Simulation summary

Task: estimate the PBE result for Sn2Si3Ge5 (space group Imm2) (-1% biaxial strain in the (001) plane).
Answer: longest distance from Ge to its first shell of neighbours 2.665 Å and strain normal to the (001) plane 0.786 %

Task: estimate the PET-OMat-S (machine-learned potential) result for MgNiO8Sc4 (space group F-43m).
Answer: longitudinal speed of sound in a polycrystal 7.773 km/s, transverse speed of sound in a polycrystal 4.118 km/s and elastic Debye temperature 594.5 K

Q: What does GW (G₀W₀@PBEsol) give for AlN4Sc2Y (space group Cm)?
A: The calculated band gap is 1.40 eV.

Q: What does LDA give for CSi (space group Ama2)?
A: The volume is 10.8 Å³/atom.
Experimentally, CSi (R3m) has a volume of 10.36 Å³/atom (diffraction).

Task: estimate the PBE+D3(BJ) result for S3W (space group P4/nmm) (at 2 GPa).
Answer: lattice constant a 6.272 Å, lattice constant c 5.397 Å, density 4.380 g/cm³, mean distance to the nearest neighbour 2.208 Å, shortest distance from S to its first shell of neighbours 2.120 Å and longest distance from S to its first shell of neighbours 2.296 Å

Q: What does MACE-MPA-0 (machine-learned potential) give for HfO6Pb2Sn (space group P4mm) (remark: without LO-TO splitting)?
A: The top optical phonon is 694 cm-1.

Q: What does HSE06@PBE give for Br6CaCs2Sn (space group P4/mmm) (at 1 GPa)?
A: The calculated smallest direct gap is 1.597 eV.

Task: estimate the HSE06@PBE result for cubic Rb3Sb (space group Fm-3m).
Answer: calculated smallest direct gap 1.227 eV
In the lab, it shows a band gap of 1.0 eV (β).

Task: estimate the PBEsol result for HfO4Si (space group P2).
Answer: mean electron mass 0.59 m_e

Q: What does PBE0 give for ordered ZrGe0.5Si0.5O4 (space group Cmm2) (on the lattice of Zr2TiSiO8)?
A: The calculated band gap is 4.85 eV.

Task: estimate the MACE-MPA-0 (machine-learned potential) result for LaLiOS (space group P4/nmm).
Answer: volume 17.6 Å³/atom

Q: What does r²SCAN give for MoCu (space group R-3m)?
A: The density is 9.511 g/cm³, the mean distance to the nearest neighbour is 2.656 Å, the lattice constant a is 2.656 Å, the lattice constant c is 13.67 Å and the mean distance from the Mo site to its 12 nearest neighbours is 2.701 Å.

Q: What does HSEsol give for MnN2Si (space group Cm)?
A: The largest spin moment on one atom is 3.914 μB.

Q: What does PBE0@PBE give for thortveitite-type Mg2As2O7 (space group C2/m) (+2% biaxial strain in the (001) plane)?
A: The calculated band gap is 5.59 eV.

Q: What does GLLB-SC give for FNZr (space group F-43m)?
A: The calculated band gap is 5.90 eV.

Q: What does PBE+D3(BJ) give for high quartz (O2Si) (-2% biaxial strain in the (0001) plane)?
A: The volume is 13.6 Å³/atom.
Experimentally, unstrained O2Si (P6222) has a volume of 13.23 Å³/atom (diffraction).